Simulation summary

With rev-vdW-DF2//r2SCAN+rVV10, we obtain for the removal of one surface atom as MgBr2(g) on previously adsorbate-free (100) face of MgO loaded with 2.8 HBr per square nanometer (1.41 nm² supercell) (remark: not checked against measurements; a rebuilt layer, which a real surface needn't reach; an upper bound) a minimum removal energy over the sites sampled, any ligands coming from the surface of 2.90 eV.

Calculations on [SnF4(OH)2]2- (solvent: water) (octahedral coordination, spin singlet) with ωB97M-V/SMD//B3LYP-D4 with no outer waters yield a HOMO eigenvalue of -10.631 eV, a lowest unoccupied molecular orbital (LUMO) energy (state may be diffuse) of 0.562 eV, a continuum solvation energy of -864.5 kJ mol⁻¹ and an electric dipole moment with respect to the center of mass of 2.40 D.

Calculations on Nb3Te [Pm-3n] (geometry optimized at the r²SCAN level) with HSE06 + Boltzmann transport with a constant mean free path (remark: not checked against measurements) yield a three-axis average of the transverse orbital MR at a field-mean free path product of 100 T nm of 1.5 %, a three-axis average of the transverse orbital MR at a field-mean free path product of 1000 T nm of 32 %, an orbital Δρ_∥/ρ_0 averaged over three axes at Bℓ = 100 T·nm of 0.29 % and an orbital Δρ_∥/ρ_0 averaged over three axes at Bℓ = 1000 T·nm of 4.3 %.

With r2SCAN+rVV10, we obtain for HfCl4 adsorbed on amorphous TiO2 with 4.1×10¹⁴ OH/cm² (surface cell area 1.46 nm²) (remark: not checked against measurements; one patch of a glass that a learned potential made) a molecular adsorption energy, E(surface + molecule) − E(surface) − E(molecule) of -2.11 eV.

Calculations on an interstitial O2 molecule in amorphous In-Zn oxide (In:Zn = 5:1) (at a site beside a void where it rests at charge 0 as a triplet O2 molecule, with O bonded to no metal, and O bonded to no metal, Fermi level at the conduction band minimum, against O2 gas) with DD-PBE0 (remark: a learned potential made the glass; not checked against measurements, and a related check on crystals missed; without dispersion; one site in one model) yield an E_f (q = 0) of 1.51 eV, an E_f (q = -1) of 1.12 eV and an E_f (q = -2) of 0.84 eV.

Calculations on the reaction Ru(EtCp)(NC4H4) → Ru(EtCp)* + NC4H4* (Ru(EtCp)(NC4H4) = (ethylcyclopentadienyl)(pyrrolyl)ruthenium) at a full inhibitor layer of bis(dimethylamino)dimethylsilane (bound by SiMe2(NMe2)2 → SiC6H17N2* + ½ H2; 1.9 per nm²), less one molecule per cell, on bare Ru(0001) (1.57 nm² cell, gas at 10 Pa) with transition-state theory on rev-vdW-DF2//r2SCAN+rVV10 (remark: not checked against measurements; an unconfirmed saddle; with estimated vibrations) yield an Arrhenius activation energy of the reaction from the adsorbed state at 250 °C of 1.34 eV, a lg(k/s⁻¹) for the reaction starting from the adsorbed state, 250 °C of 0.2, a log10 of the reverse rate constant in s⁻¹ at 250 °C of -8.9 and a log10 of the reaction probability per surface collision at 250 °C of -5.1.

With ωB97M-V//ωB97X-D3(BJ), we obtain for the gas-phase dissociative ionization e⁻ + HfH(NMe2) → HfH + NMe2⁺ + 2 e⁻ (remark: not checked against measurements; the spin-orbit correction may lower a closed shell slightly too much; a ground state's spin is unsure; the ion is taken intact, though it has a lower isomer) a thermodynamic threshold (T = 0 K) of 12.83 eV.

Calculations on the Σ83 (119)[1-10] symmetric tilt grain boundary in rock-salt TiC with RPBE (remark: not checked against measurements; a lower structure may exist) yield an ideal work of separation of 1.77 J m⁻².

With CCSD(T)//ωB97X-D3(BJ), we obtain for the ion-pair process e⁻ + GaCl2(NSi2H6)(g) → GaCl2⁻(g) + NSi2H6⁺(g, rearranged) + e⁻ (remark: not checked against measurements) a thermodynamic threshold (T = 0 K) of 6.76 eV.

With ωB97X-D3(BJ), we obtain for gaseous AlHF2 (name: difluorohydridoaluminium) an ω_1 (harmonic, 6 modes in ascending order) of 263 1/cm, an ω_2 (harmonic, 6 modes in ascending order) of 501 1/cm, an ω_3 (harmonic, 6 modes in ascending order) of 664 1/cm, an ω_4 (harmonic, 6 modes in ascending order) of 780 1/cm, an ω_5 (harmonic, 6 modes in ascending order) of 926 1/cm and an ω_6 (harmonic, 6 modes in ascending order) of 2054 1/cm.

Calculations on an isolated pair of neutral Be and Na atoms (lowest electronic state found, classical scattering by the repulsive part of the potential, by centre-of-mass energy) with scalar-relativistic MP2 (remark: not checked against measurements) yield a σ_m at 100 eV of 1.35 Å², a σ_m at 300 eV of 0.658 Å², a σ_m at 1000 eV of 0.222 Å² and a σ_m at 3000 eV of 0.0695 Å².

Calculations on hafnium on the silicon site in beta-Si3N4 (defect conc. 1E20/cm³, charge 0) with HSE06 (partly with r2SCAN force constants) + T-matrix and Boltzmann transport (remark: the same calculation in r2SCAN missed its lab check; this method makes the pure crystal's conductivity far too high) yield a mode-averaged phonon-defect scattering rate at 2 THz with only the interatomic force constants (IFCs) perturbed of 1.2 ns⁻¹, a mode-averaged phonon-defect scattering rate at 3 THz with only the interatomic force constants (IFCs) perturbed of 16 ns⁻¹, a mode-averaged phonon-defect scattering rate at 4 THz with only the interatomic force constants (IFCs) perturbed of 30 ns⁻¹, a mode-averaged phonon-defect scattering rate at 6 THz with only the interatomic force constants (IFCs) perturbed of 170 ns⁻¹, a mode-averaged phonon-defect scattering rate at 8 THz with only the interatomic force constants (IFCs) perturbed of 140 ns⁻¹ and a mode-averaged phonon-defect scattering rate at 12 THz with only the interatomic force constants (IFCs) perturbed of 97 ns⁻¹.

Calculations on an isolated neutral Ni–Sn atom pair (lowest electronic state found, relative to the separated-atom limit) with scalar-relativistic r2SCAN (remark: not checked against measurements) yield an energy relative to the separated atoms at R = 1.3 Å of 37.71 eV, an energy relative to the separated atoms at R = 1.4 Å of 23.18 eV, an energy relative to the separated atoms at R = 1.5 Å of 13.81 eV, an energy relative to the separated atoms at R = 1.6 Å of 7.533 eV, an energy relative to the separated atoms at R = 1.8 Å of 0.950 eV and an energy relative to the separated atoms at R = 2 Å of -1.573 eV.

With HSE06-D3(BJ)//r2SCAN+rVV10 with a ωB97M-V cluster correction, we obtain for the etch step (*O)3Si(OH) + HF(g) → (*O)3SiF + H2O(g) (HF replacing OH) on amorphous SiO2 with 1.4 × 10¹⁴ free OH groups/cm² (initial d(Si-O) = 1.62, 1.63, 1.65, 1.66 Å at the reacting Si, 1.62 Å bond broken, cell area 1.45 nm²) (remark: r2SCAN+rVV10 missed its lab check on barriers; one patch of a glass that a learned potential made; one site of one small amorphous model; the surface is metastable, as it has a lower form) an activation energy from the adsorbed state of 1.02 eV, a transition-state energy minus the sum of the isolated reactant energies of 0.62 eV and a reverse barrier height measured from the adsorbed product state of 1.06 eV.

Calculations on Ag2BiO3 [Pnna] (lattice constants ordered as a < b < c) with DFT-r2SCAN yield a lattice constant a of 6.044 Å, a unit cell dimension b of 6.248 Å and a c-axis length of 9.698 Å. Experimentally, it has a = 5.975, b = 6.311, c = 9.563 Å (diffraction, on the paper's own axes).

With r2SCAN+rVV10, we obtain for a slab model of the tetragonal HfO2 (112) surface (P42/nmc, free-standing, 8 cation layers) (ε_∥ = -1.5% (biaxial), both faces clean, (hkl) in the 3.6 × 3.6 × 5.2 Å setting) (remark: this method missed its lab check; it may have no barrier to the lower form; only metastable) a (d_1,2 − d_bulk)/d_bulk for cation planes numbered from the surface (mean over both sides of the slab) of -14.8 %, a (d_2,3 − d_bulk)/d_bulk for cation planes numbered from the surface (mean over both sides of the slab) of 6.5 %, a (d_3,4 − d_bulk)/d_bulk for cation planes numbered from the surface (mean over both sides of the slab) of 1.4 % and a (d_4,5 − d_bulk)/d_bulk for cation planes numbered from the surface (mean over both sides of the slab) of -1.0 %.